DFT results

At the r²SCAN with HSE06 band edges level, an O vacancy in monoclinic AuAsO₄ (C2/c, monoclinic) (site 8f at 0.18 0.09 0.78) (remark: further charges may be stable) shows a no-phonon line energy for hole trapping by the defect in charge state -1 of 3.12 eV, a lattice relaxation energy for hole capture by the -1 charge state of 0.58 eV, an average phonon energy for hole capture in charge state -1 of 61 meV, a lower limit of the Huang-Rhys parameter for hole capture at q = -1 of 9.6, a classical energy barrier for hole capture by multiphonon emission at charge -1 of 2.76 eV and a luminescence peak if a centre of charge -1 captures a hole radiatively of 2.53 eV.
At the HSE06 level, a defect pair of O-site N and Ge-site Si in rutile GeO₂ (P4₂/mnm, tetragonal) shows a metastable (+3/+2) defect level above the top of the valence band of 1.41 eV, a metastable (+3/+2) defect level below the bottom of the conduction band of 2.33 eV, a metastable (+2/+1) defect level above the top of the valence band of 0.87 eV, a metastable (+2/+1) defect level below the bottom of the conduction band of 2.87 eV, a metastable (+1/0) defect level above the top of the valence band of 0.12 eV and a metastable (+1/0) defect level below the bottom of the conduction band of 3.62 eV.
According to r2SCAN, the random-alloy phase of Ca₀.₃₅Ba₀.₆₅WO₄ (C2/c, monoclinic) has a volume per atom of 15 Å³ per atom.
At the r²SCAN+rVV10 level, the orthorhombic Ba₂InAlSe₅ (100) surface (Cmc2₁, orthorhombic) (top layer Ba₂InAlSe₅, then Ba₂InAlSe₅) shows an out-of-plane displacement of outer indium atoms (positive away from the slab centre) of -0.61 Å and an out-of-plane displacement of outer aluminum atoms (positive away from the slab centre) of -0.58 Å.
At the r²SCAN+rVV10 with HSE06 band edges level, S-site As in monoclinic Cs₂Ba₃Cu₂Sb₂S₁₀ (C2/m, monoclinic) (site 8j at 0.06 0.14 0.74) (remark: further charges may be stable) shows a (+1/0) defect level above the top of the valence band of 0.61 eV, a (+1/0) defect level below the bottom of the conduction band of 1.80 eV, a (0/-1) defect level above the top of the valence band of 1.29 eV and a (0/-1) defect level below the bottom of the conduction band of 1.12 eV.
At the r2SCAN level, a self-trapped hole (STH) in tetragonal Hf₂RuPdBi₂ (I4̄2d, tetragonal) (remark: no self-trapped carrier was found) shows an energy gain of the trapped state over the delocalized state of 0.00 eV.
According to r²SCAN+rVV10, orthorhombic C₁₉H₂₀O (Cmc2₁, orthorhombic) has a ΔE_f of -0.1 eV/atom.
At the r2SCAN level, the rhombohedral SrCa₂LaAu₄ (0001) surface (R3̄m, rhombohedral) (top layer half a layer of Sr, then Au) shows an out-of-plane displacement of outer strontium atoms (positive away from the slab centre) of 0.09 Å.
According to r²SCAN with HSE06 band edges, an O vacancy in monoclinic YBS₃O₁₂ (C2/c, monoclinic) (site 8f at 0.15 0.15 0.32, in the growth that favours it most) (remark: further charges may be stable) has a formation energy with the Fermi level at midgap of 1.10 eV.
At the r2SCAN level, the orthorhombic Ca₄(CN₂)N₂ (102) surface (Pnma, orthorhombic) (top layer N (out of CaN₂), then C (out of CaC), Ca (out of CaC), CaN, CaCN₂, CaN (out of CaN₂) and N, from the bulk band edges) shows an electron affinity of 1.6 eV.
At the r²SCAN+rVV10 level, a neutral Te vacancy in trigonal Bi₄GeTe₇ (P3̄m1, trigonal) (site 2c at 0 0 0.22, Te-rich) shows an unrelaxed E_form of 1.90 eV and a Δμ_tot of 0.0 μB.
According to r2SCAN, M-type LuTaO₄ has a volume per atom of 12 Å³ per atom. In experiments on LuTaO4 (P2/c), the volume is 11.92 Å³/atom (diffraction).